{"formula": "TiV2", "sg": "I4/mmm", "case": "(110) surface, 8.6 Å film", "xc": "HSE06", "density of states N(E) averaged over approximately E_F ± 0.2 eV [states/eV per atom]": 0.979}
{"formula": "V3Mo", "sg": "#63", "case": "(010) surface plane, 8.4 Å thick film", "xc": "r²SCAN+SOC", "density of states N(E) averaged over approximately E_F ± 0.2 eV [states/eV per atom]": 1.242}
{"formula": "YAlSi", "case": "(110) surface slab, film thickness ~7 Å, plane indexed on the ordered lattice, Ga replacing the outermost Al atoms", "xc": "SOGGA", "density of states N(E) averaged over approximately E_F ± 0.2 eV [states/eV per atom]": 0.425}
{"formula": "Au3AgIn5", "sg": "#119", "case": "(100) surface plane, 9.2 Å thick film", "xc": "PBEsol", "density of states N(E) averaged over approximately E_F ± 0.2 eV [states/eV per atom]": 0.417}
{"formula": "ScRhCuSi2", "sg": "I-4m2", "case": "(100) surface, 5.7 Å film", "xc": "PBEsol", "density of states N(E) averaged over approximately E_F ± 0.2 eV [states/eV per atom]": 0.821}
{"formula": "Pd13Si2", "sg": "#2", "case": "(010) surface plane, 12.0 Å thick film", "xc": "HSE06", "density of states N(E) averaged over approximately E_F ± 0.2 eV [states/eV per atom]": 0.326}
{"formula": "Hf3NbCN2", "sg": "#107", "case": "(100) surface plane, 4.5 Å thick film", "xc": "HSE06", "remark": "doubtful", "density of states N(E) averaged over approximately E_F ± 0.2 eV [states/eV per atom]": 0.346}
{"formula": "W3GeSi5", "case": "(110) surface slab, slab thickness of about 9 Å", "xc": "BEEF-vdW", "density of states N(E) averaged over approximately E_F ± 0.2 eV [states/eV per atom]": 0.492}
{"formula": "Ni7Cu3", "sg": "#12", "case": "(110) surface plane, 10.1 Å thick film", "xc": "HSEsol", "density of states N(E) averaged over approximately E_F ± 0.2 eV [states/eV per atom]": 0.223, "spin polarization near E_F [%]": 3.94, "maximum site-projected spin moment [μ_B]": 0.977}
{"formula": "NbNiGe", "sg": "#62", "case": "(100) surface plane, 9.4 Å thick film", "xc": "r²SCAN", "density of states N(E) averaged over approximately E_F ± 0.2 eV [states/eV per atom]": 0.881}
{"formula": "L12 AuCu3", "sg": "#221", "case": "(311) surface plane, 6.7 Å thick film", "xc": "vdW-DF3-opt2", "density of states N(E) averaged over approximately E_F ± 0.2 eV [states/eV per atom]": 0.290}
{"formula": "Ga2S2Te", "sg": "#166", "case": "nanosheet, N = 2 layers", "xc": "HSE06+D3(BJ)", "density of states N(E) averaged over approximately E_F ± 0.2 eV [states/eV per atom]": 0.186}
{"formula": "RhCoCuAl3", "sg": "#38", "xc": "r²SCAN", "density of states N(E) averaged over approximately E_F ± 0.2 eV [states/eV per atom]": 0.496}
{"formula": "Ni3Cu2Ga", "sg": "#65", "xc": "r²SCAN+rVV10", "density of states N(E) averaged over approximately E_F ± 0.2 eV [states/eV per atom]": 0.542}
{"formula": "FeNi5", "sg": "#123", "xc": "PBEsol", "density of states N(E) averaged over approximately E_F ± 0.2 eV [states/eV per atom]": 1.283, "spin polarization near E_F [%]": -70.68, "maximum site-projected spin moment [μ_B]": 2.557}
{"formula": "Nb2VMo", "sg": "#225", "case": "(110) surface plane, 8.9 Å thick film", "xc": "PBEsol", "density of states N(E) averaged over approximately E_F ± 0.2 eV [states/eV per atom]": 1.170}
{"formula": "LaCoGe2", "sg": "#63", "case": "(001) surface plane, 10.5 Å thick film", "xc": "r²SCAN", "density of states N(E) averaged over approximately E_F ± 0.2 eV [states/eV per atom]": 0.496, "spin polarization near E_F [%]": -19.98, "maximum site-projected spin moment [μ_B]": 1.846}
{"formula": "ZrNi5B2", "sg": "#71", "xc": "vdW-DF3-opt2", "density of states N(E) averaged over approximately E_F ± 0.2 eV [states/eV per atom]": 0.429}
{"formula": "CoCu2Al4", "case": "(100) surface slab, film thickness ~12 Å, plane indexed on the ordered lattice, Sn replacing the outermost Al atoms", "xc": "optB88-vdW", "density of states N(E) averaged over approximately E_F ± 0.2 eV [states/eV per atom]": 0.509}
{"formula": "rock-salt americium monophosphide", "case": "(110) surface plane, 6.0 Å thick film", "xc": "HSEsol", "density of states N(E) averaged over approximately E_F ± 0.2 eV [states/eV per atom]": 0.368, "spin polarization near E_F [%]": 74.41, "maximum site-projected spin moment [μ_B]": 6.093}
{"formula": "MoIr8", "sg": "#139", "case": "(100) surface plane, 4.1 Å thick film", "xc": "SG4", "density of states N(E) averaged over approximately E_F ± 0.2 eV [states/eV per atom]": 1.147}
{"formula": "Ca2Zn2SiGe", "sg": "P-6m2", "case": "(11-20) surface, 6.3 Å film", "xc": "PBEsol", "density of states N(E) averaged over approximately E_F ± 0.2 eV [states/eV per atom]": 0.614}
{"formula": "MgV4AlC2", "sg": "#187", "case": "(11-20) surface plane, 5.8 Å thick film", "xc": "r²SCAN+D3(BJ)", "density of states N(E) averaged over approximately E_F ± 0.2 eV [states/eV per atom]": 0.676}
{"formula": "LaRuIrB2", "sg": "I-4m2", "xc": "HSE06", "density of states N(E) averaged over approximately E_F ± 0.2 eV [states/eV per atom]": 0.181}
{"formula": "ε-HFeO2", "sg": "#31", "xc": "PBEsol", "density of states N(E) averaged over approximately E_F ± 0.2 eV [states/eV per atom]": 0.466, "spin polarization near E_F [%]": -99.72, "maximum site-projected spin moment [μ_B]": 0.846, "lab value": "HFeO2 (Pnma): ordered moment 3.8 μB (powder, for Fe, quoted from Bocquet and Kennedy)"}
{"formula": "CoPdSi", "sg": "#129", "case": "(100) surface plane, 14.0 Å thick film", "xc": "PBEsol", "density of states N(E) averaged over approximately E_F ± 0.2 eV [states/eV per atom]": 0.839, "spin polarization near E_F [%]": -36.62, "maximum site-projected spin moment [μ_B]": 0.810}
{"formula": "ZrRuRhGa", "sg": "#216", "case": "(110) surface plane, 4.4 Å thick film", "xc": "SCAN+rVV10", "density of states N(E) averaged over approximately E_F ± 0.2 eV [states/eV per atom]": 0.590}
{"formula": "TiGa2", "case": "(001) film, about 12 Å thick, with In for the outermost Ga", "xc": "HSE06", "density of states N(E) averaged over approximately E_F ± 0.2 eV [states/eV per atom]": 0.318}
{"formula": "Hf3Ti2In3", "sg": "P63/mcm", "case": "(11-20) surface, 8.2 Å film", "xc": "r²SCAN", "density of states N(E) averaged over approximately E_F ± 0.2 eV [states/eV per atom]": 1.368}
{"formula": "In2BiTe", "sg": "#63", "case": "(001) surface plane, 15.3 Å thick film", "xc": "HSE06", "density of states N(E) averaged over approximately E_F ± 0.2 eV [states/eV per atom]": 0.196}
{"formula": "WTi3C4", "sg": "#139", "case": "(100) surface plane, 10.7 Å thick film", "xc": "r²SCAN", "density of states N(E) averaged over approximately E_F ± 0.2 eV [states/eV per atom]": 0.276}
{"formula": "LaPdPb", "sg": "#189", "case": "(10-10) surface plane, 6.7 Å thick film", "xc": "vdW-DF3-opt2", "density of states N(E) averaged over approximately E_F ± 0.2 eV [states/eV per atom]": 0.862}